monoclinic ZrGeTe3Se in P21/m / r2SCAN+rVV10 / effective hole mass mh* along the direction of largest mass 2.99 m0 / VB1–VB2 splitting at the VBM 0.06 eV / minimum energy separation to the next conduction band for states near the CBM 0.49 eV / minimum splitting between the top two valence bands near the VBM 0.00 eV / magnitude of the exchange splitting of the conduction band edge 0.00 eV / abs(Ev↑ − Ev↓) 0.00 eV
cubic V2ReTc in Fm-3m / phonons alone in r2SCAN, at 300 K / electronic mean free path ℓ at room temperature calculated with r²SCAN 20.2 nm
KHoS2 in P63/mmc / r2SCAN+rVV10 / energy relative to competing phases 5 meV per atom
Zr2NiAs2 in P-6m2 / PBEsol / net magnetic moment μ 0.00 μ_B/atom
cubic MgAuIn in F-43m, compare: mixture / PBEsol / GGA-PBEsol atomic volume 22.12 Å3/atom / PBEsol formation enthalpy ΔHf at 0 K -0.407 eV atom⁻¹
tetragonal Na2HgGeO4 in I-4 / r2SCAN / calculated band gap Eg 1.87 eV
orthorhombic W2MoMnB4 in Pmm2 / r2SCAN / calculated band gap Eg 0.00 eV
tetragonal Li2BiSb in P4/mmm / r2SCAN, from the optical spectrum / Drude plasma frequency 8.35 eV
CoSnF6 in R-3 / r2SCAN+U / average volume per atom 13.4 Å3/atom; vs expt.: volume = 13.65 Å³/atom (diffraction)
monoclinic Zn(OH)Br in P21 / r2SCAN+rVV10 / ΔHf -1.18 eV atom⁻¹
monoclinic ordered Mg0.25Hg0.5Zn0.25S in Pc / HSE06 / calculated band gap Eg 2.03 eV
ReZn in P-6m2 / isotropic Eliashberg theory in r2SCAN / r2SCAN superconducting transition temperature from isotropic Eliashberg theory 3.7 K
rhombohedral strontium hexafluorotitanate in R-3 / r2SCAN / net magnetic moment μ 0.00 μ_B/atom
orthorhombic K2CO2(CO3) in Amm2 / r2SCAN / net magnetic moment μ 0.00 μ_B/atom
monoclinic NaPSe2 in Pm / r2SCANh / calculated band gap Eg 0.49 eV
sulvanite-type copper tantalum sulfide / HSE06 / calculated lowest direct bandgap 3.44 eV
B20 cobalt monosilicide / r2SCAN / average volume per atom 10.5 Å3/atom
orthorhombic KNbWO6 in Ima2 / r2SCAN / ε_inf 4.28 / minimum optical vibrational frequency -13 1/cm / highest zone-centre vibrational frequency including the LO shift 976 1/cm / largest principal refractive index 2.14 / maximum principal-axis Born charge Z* for Nb 11.18 e
SrMg2Ag2 in I4/mmm / phonons alone in r2SCAN, at 300 K / electronic mean free path ℓ at room temperature calculated with r²SCAN 14.2 nm
rhombohedral PbHf(BO3)2 in R-3, temperature: 300 / Boltzmann equation in r2SCAN / average κL (r2SCAN, 300 K) 2.47 W/(m·K)
CaSnTe2 in P4/nmm / HSE06 / calculated band gap Eg 0.89 eV
LaRu2Si2 in I4/mmm / a learned potential, at 300 K with vibrations, on a structure that the potential relaxed and DFT didn't / mean atomic volume at room temperature from a machine-learned force field with lattice vibrations 17.62 Å3/atom
trigonal Li2RhN in P-3m1 / r2SCAN / average volume per atom 11.6 Å3/atom
orthorhombic Cs2B4O7 in Fdd2 / r2SCAN / high-frequency dielectric constant ε∞ (r2SCAN) 2.46
rhombohedral La2CF in R-3m / PBEsol / intrinsic resistivity at 300 K 27.4 μΩ-cm
Cs2(NH2)F in Cm / r2SCAN / crystallographic density Dx 3.88 g/cm^3 / energy relative to competing phases 19 meV per atom / cohesion energy 3.15 eV atom⁻¹
orthorhombic SrPbBrCl3 in Pmn21, wavelength: 1550 / crystal optics for second-harmonic generation (r2SCAN+rVV10's bands, shifted to HSE06's gap) / spatial walk-off in the optimum phase-matching direction for SHG of 1550 nm light 0.9 deg / birefringence at 1550 nm 0.084 / min. phase-matched λ2ω 433 nm
tetragonal Na2MnSbCl in P4/nmm / r2SCAN+rVV10 (remark: or more) / effective electron mass mn* in the direction of largest mass 50 m0 / effective hole mass mh* along the direction of largest mass 50 m0
BaB4O7 in Ama2 / r2SCAN / average volume per atom 13.0 Å3/atom
perovskite-type YRh3B in Pm-3m / r2SCAN / crystallographic density Dx 9.32 g/cm^3 / energy relative to competing phases -52 meV per atom / cohesion energy 6.15 eV atom⁻¹ / DOS(EF) 0.60 per eV per atom
monoclinic BaTeF6 in Pm / r2SCAN / crystallographic density Dx 4.84 g/cm^3 / cohesion energy 4.16 eV atom⁻¹
HfGeTe in P4/nmm / r2SCAN / average volume per atom 23.7 Å3/atom; vs expt.: volume = 21.22 Å³/atom (diffraction)